Al2 S1 Se1, two-dimensional structure by HSE → electron affinity 3.77 eV
Ag1 Cl2 Cu1 (space group P3m1) by GFN1-xTB (tight binding) → CBM effective mass 0.69 m_e
Al1 N4 Sc2 Y1 (space group P1) by PET-OMat-S (machine-learned potential) → atomic volume 11.9 Å³ per atom
BiAsO4 (space group I-4), at 1 GPa by revTPSS → theoretical smallest direct gap 3.391 eV
Nb1 P2 Ta1 (space group Imm2), biaxially strained by +3% in the (001) plane, cell otherwise fixed by PET-OMAD-S (machine-learned potential) (remark: without LO-TO splitting) → ω_max(Γ) 357 cm⁻¹
monoclinic barium bismuthate (space group C2/m), +3% isotropic strain within the (100) plane by GGA-PBE → strain energy per atom 18.86 meV/atom, average in-plane stress (tensile positive) 5.752 GPa, electronic density of states near the Fermi level (within about 0.2 eV) 0.037 states/eV per atom
As2 Pb1 Sn1 (space group R3m) by PBE+D3(BJ) → heat of formation 0.09 eV atom⁻¹
Ba2 O6 Sn1 Ti1 (space group P4/mmm), -3% isotropic strain within the (001) plane by PET-MAD-S 1.6 (machine-learned potential) → strain energy per atom 27.01 meV/atom, average in-plane stress (tensile positive) -11.37 GPa
Ge2 Si1 Sn3 (space group Imm2), +1% isotropic strain within the (001) plane by GGA-PBE (remark: doubtful) → electronic density of states near the Fermi level (within about 0.2 eV) 0.110 states/eV per atom
Ba1 Mn1 Sb2 (space group I4/mmm), under uniaxial strain of +1.5% in the [110] direction by GGA-PBEsol → atomic volume 28.9 Å³ per atom; vs lab value: unstrained Ba1 Mn1 Sb2 (I4/mmm): volume = 31.22 Å³/atom (diffraction)
Br3 I3 Sc2 (space group R3) by r2SCAN+D3(BJ) → CBM effective mass 2.13 m_e
Ru4Sn3Si (space group R3) by GGA-PBEsol → atomic volume 16.0 Å³ per atom
Bi1 Sb1 Sn1 Te4, two-dimensional structure, uniaxial ΔL/L_0 = +1% along the in-plane direction orthogonal to a shortest lattice vector by LAK → CBM effective mass 0.13 m_e
Ba1 Te6 Zr1 (space group Amm2), +1.5% isotropic strain within the (001) plane by PBE+D3(BJ) → atomic volume 31.1 Å³ per atom
Al1 Cu1 Pt1 Rh1 (space group F4̄3m), under 6 GPa pressure by SevenNet-0 (machine-learned potential) → atomic volume 13.6 Å³ per atom
AlBNSb (space group Cm), -2.25% uniaxial strain along [010], other dimensions held by LAK → electronic density of states near the Fermi level (within about 0.2 eV) 0.248 states/eV per atom